Computed values

Q: What does PET-OMat-S (machine-learned potential) give for LiSbTe₂ (space group P4mm)?
A: The volume is 30 Å³ per atom.

Q: What does HSE06 give for Pb₂BiNbO₆ (space group C2/m)?
A: The volume is 15 Å³ per atom.

Q: What does r²SCAN+rVV10 give for HgCdSe₂ (space group R3m)?
A: The volume is 29 Å³ per atom.

Task: estimate the WC result for Cs₂SeCl₄Br₂ (space group I4/mmm).
Answer: volume 31 Å³ per atom

Q: What does MACE-MPA-0 (machine-learned potential) give for AlScCu₂O₂Te₂ (space group P4mm)?
A: The volume is 17 Å³ per atom.

Task: estimate the PET-MAD-S 1.6 (machine-learned potential) result for HfNi₂Si₂ (space group I4/mmm) (pressurized to 10 GPa).
Answer: volume 13 Å³ per atom

Task: estimate the CHGNet 0.3.0 (machine-learned potential) result for CsInBr₂ (space group R-3m).
Answer: volume 44 Å³ per atom

Task: estimate the SOGGA11 result for PdAuZn (space group I4mm).
Answer: volume 16 Å³ per atom

Q: What does LDA give for Mg₆TiO₈ (space group Fm-3m) (+1.5% [001] uniaxial strain)?
A: The volume is 10 Å³ per atom.

Q: What does GFN1-xTB (tight binding) give for Al₇P₆Sb (space group R3m)?
A: The volume is 22 Å³ per atom.

Q: What does r²SCAN+rVV10 give for InAuNiSn (space group P3m1) ((11-20) biaxial strain, ε = -0.75%)?
A: The volume is 19 Å³ per atom.

Task: estimate the TM result for Ta₂Ru₃In (space group P4/mmm).
Answer: volume 16 Å³ per atom

Task: estimate the PBEsol result for kesterite-type Cu₂ZnSnS₄ (-3% [001] uniaxial strain).
Answer: volume 19 Å³ per atom
In experiments on unstrained Cu2ZnSnS4 (I-4), the volume is 20.02 Å³/atom (293 K, diffraction).

Q: What does HISS give for Pd₂InGa (space group P4/mmm)?
A: The volume is 16 Å³ per atom.

Q: What does MACE-MPA-0 (machine-learned potential) give for CoV (space group Pm-3m)?
A: The volume is 12 Å³ per atom.

Task: estimate the vdW-DF2 result for Cu₄SnPbTe₆ (space group Cm).
Answer: volume 33 Å³ per atom

Task: estimate the r²SCAN result for IrPdSi (space group F-43m).
Answer: volume 15 Å³ per atom

Q: What does HSE06 give for HfZrTa₂N₂ (space group Imma)?
A: The volume is 14 Å³ per atom.

Task: estimate the PBEsol result for PbCdSn₂Sb₄ (space group I-4).
Answer: volume 37 Å³ per atom

Task: estimate the PBEsol result for YAgSe2 (space group P3m1).
Answer: volume 25 Å³ per atom

Q: What does HSE06 give for Zr2TaRu6Sn3 (space group Cmmm)?
A: The volume is 16 Å³ per atom.

Q: What does r²SCAN give for Ge₃As₄ (space group Fd-3m)?
A: The volume is 22 Å³ per atom.

Task: estimate the MACE-MPA-0 (machine-learned potential) result for Cu2AlGa3O8 (space group R-3m).
Answer: volume 10 Å³ per atom

Task: estimate the SevenNet-0 (machine-learned potential) result for Al4AsBi3 (space group P-43m).
Answer: volume 31 Å³ per atom

Q: What does vdW-DF-cx give for WMoSe₄ (space group Cm) (pressurized to 6 GPa)?
A: The volume is 18 Å³ per atom.

Task: estimate the SCAN+rVV10 result for AlBN₂ (space group P-4m2) (-4.5% [100] uniaxial strain).
Answer: volume 8 Å³ per atom

Q: What does rVV10 give for MoSe3 (space group Pnma)?
A: The volume is 27 Å³ per atom.

Task: estimate the PBEsol result for ScNb₂Mn₃ (space group P4/mmm) (pressurized to 2 GPa).
Answer: volume 14 Å³ per atom

Q: What does MACE-MPA-0+D3(BJ) (machine-learned potential) give for Zn₅OSe₄ (space group I-4m2)?
A: The volume is 20 Å³ per atom.

Task: estimate the PBEsol result for HgMg₃Te₄ (space group P-43m).
Answer: volume 34 Å³ per atom

Task: estimate the PET-OMAD-S+D3(BJ) (machine-learned potential) result for Cd₂HgIn₃Sb₃S₃ (space group Cm).
Answer: volume 29 Å³ per atom

Q: What does PBEsol give for AgAuAl2O4 (space group P-6m2) (1 + 1 superlattice)?
A: The volume is 11 Å³ per atom.